DFT results

## TaMo2ReS8 (P2/m), at 3 GPa
r2SCAN+D3(BJ) results
atomic volume: 17.1 A^3/atom

## Ge₅Si₃ (No. 25), under uniaxial strain of -1.5% in the [100] direction
MACE-MPA-0 (machine-learned potential) results
atomic volume: 21.9 A^3/atom

## Ge4Si (Imma), -1.5% biaxial strain in the (001) plane
GGA-PBEsol results
a: 3.919 Å
length of lattice vector b: 3.921 Å
length of lattice vector c: 28.31 Å
calculated density: 4.865 g/cm³
⟨dNN⟩: 2.411 Å
minimum first-shell distance around Si: 2.365 Å

## Co2NiSi6 (I4/mmm), +2% uniaxial strain along [110]
r²SCAN results
DOS within ~0.2 eV of EF: 0.234 states/eV per atom

## CsCl-type CsI, (110) plane strained biaxially by -3.6%, remaining dimensions unchanged
HSE06@PBE results
calculated band gap: 4.74 eV
observed: unstrained CsI (Pm-3m): band gap 6.2 eV

## cubic TiSrO₃ (No. 221), +2% biaxial strain parallel to (111)
PBE+D2 results
remark: without LO-TO splitting
highest phonon wavenumber at q = 0 (without LO–TO splitting): 513 cm-1
observed: unstrained TiSrO3 (cubic perovskite, Pm-3m): highest zone-centre phonon 546 cm⁻¹ (earlier experimental reports)

## L12 Fe3Ni (Pm-3m), at 3 GPa
GGA-PBE results
remark: doubtful
spin polarization P close to the Fermi level: -63.72 %

## KH2PO3S (Cm), +1% biaxial strain in the (010) plane, other dimensions held
DFT-LDA results
me*: 0.44 m0

## ScGe2TaO6 (Fm-3m)
GGA-PBEsol results
formation enthalpy: -2.06 eV/atom

## Ruddlesden-Popper Sr2ZrO4 (I4/mmm)
GGA-PBEsol results
calculated density: 5.129 g/cm³
⟨dNN⟩: 2.160 Å
a: 4.108 Å
length of lattice vector c: 12.68 Å
average Zr-site bond length (6 nearest neighbors): 2.069 Å

## Y3TaO7 (Cmcm), at 4 GPa
GGA-PBEsol results
a: 7.290 Å
length of lattice vector b: 10.36 Å
length of lattice vector c: 7.393 Å
calculated density: 6.658 g/cm³
⟨dNN⟩: 2.075 Å
minimum first-shell distance around O: 1.965 Å

## Sn₄GeSeTe₄ (No. 160), pressurized to 3 GPa
GGA-PBE results
a: 4.332 Å
length of lattice vector c: 53.41 Å
calculated density: 6.525 g/cm³
⟨dNN⟩: 3.004 Å
minimum first-shell distance around Te: 2.925 Å
longest center-to-vertex distance in the Te coordination polyhedron: 3.194 Å

## wurtzite MgTe, under uniaxial strain of +2% in the [1-100] direction
r2SCAN+rVV10 results
calculated band gap: 3.07 eV
observed: unstrained MgTe (β, wurtzite, P63mc): band gap 3.49 eV (direct)

## TiSiO₄ (No. 186)
GGA-PBEsol results
me*: 2.76 m0

## Hf₂AlLiO₆ (No. 25)
LAK results
calculated smallest valence-to-conduction band gap at the same k-point: 3.332 eV

## SnZnMgO₄ (No. 74), pressurized to 3 GPa
GGA-PBEsol results
a: 6.009 Å
length of lattice vector b: 6.208 Å
length of lattice vector c: 8.638 Å
calculated density: 5.615 g/cm³
⟨dNN⟩: 2.008 Å
minimum first-shell distance around Zn: 2.093 Å